Computed values

## Mo2GaC MAX phase (P63/mmc), Sn substituting for Ga, under +1.2% of biaxial strain in the (0001) plane (on the ordered crystal's own axes), 12.5% Sn
PBEsol results
electronic DOS in a window of about ±0.4 eV centered on the Fermi energy: 0.591 states/eV per atom

## hexagonal InMg5 (P-62m), (10-10) surface plane, 4.8 Å slab
PBE results
remark: doubtful
electronic DOS in a window of about ±0.2 eV centered on the Fermi energy: 0.724 states/eV per atom

## InGaSSe (R3m), sheet, 3 layers
r2SCAN+D3(BJ) results
mean nearest-neighbor separation: 2.491 Å
separation of the outermost nuclei along the surface normal: 21.19 Å
mean layer spacing: 8.112 Å

## ScInAl2N4 (P3m1), neutral N vacancy (next to 3 Al and 1 Sc), 32-atom cell
r2SCAN0 results
theoretical widest band gap in the vicinity of the Fermi level: 1.304 eV
theoretical energy of the lowest unoccupied state relative to the highest occupied state: 0.000 eV

## L12 MnNi3 (Pm-3m)
LDA (VWN) results
electronic DOS in a window of about ±0.4 eV centered on the Fermi energy: 1.130 states/eV per atom
spin polarization ratio near the Fermi energy: 16.02 %
maximum local spin moment: 3.027 μB
experimental value: ordered moment = 3.5 μB (for Mn, neutron diffraction)

## orthorhombic AlN4PSc2Y2 (Imm2)
PET-OMat-S (machine-learned potential) results
E_f: -1.4 eV atom⁻¹

## tetragonal C2TaZr (P4/mmm), (110) surface plane, 9.2 Å slab
PW91 results
remark: doubtful: it includes the strain energy of another functional's geometry
γ_surf: 1.4 J/m^2

## orthorhombic Mo2Se8TaW (Pmm2), neutral vacant Mo site (VMo) (site 1 of 2), 24-atom cell, μi = μi(pure element)
PET-OMat-S (machine-learned potential) results
remark: doubtful: it includes the strain energy of another functional's geometry
E_f: 4.0 eV

## monoclinic AgPS3 (C2/m), (010) surface plane, 13.5 Å slab
LAK results
theoretical band-gap energy: 1.8 eV

## BiSb (P21/m), (010) surface, 8.9 Å film
PET-OMat-S (machine-learned potential) results
γ_surf: 0.3 J/m^2

## BiSbSeTe2 (C2/m)
PBE+D3(BJ) results
E_f: -0.2 eV atom⁻¹

## rocksalt LuS (Fm-3m)
PBE results
remark: doubtful: it includes the strain energy of another functional's geometry
E_f: -1.9 eV atom⁻¹
experimental value: formation enthalpy = -416.6 kJ/mol (powder, 298 K, Knudsen effusion mass spectrometry with Gibbs-Duhem integration)

## monoclinic Mg2N4SiSn (Pc)
HSEsol results
theoretical band-gap energy: 3.2 eV

## trigonal C3Si2Ta (P3m1), neutral vacant Si site (VSi) (site 2 of 4), 48-atom cell, μi = μi(pure element)
r2SCAN results
E_f: 6.4 eV

## rhombohedral Al3As4B (R3m), (11-20) surface plane, 9.6 Å slab
rSCAN results
EA: 4.5 eV

## hexagonal GaInS2 (P-6m2)
r2SCAN+rVV10 results
theoretical widest band gap in the vicinity of the Fermi level: 1.398 eV
theoretical energy of the lowest unoccupied state relative to the highest occupied state: 1.398 eV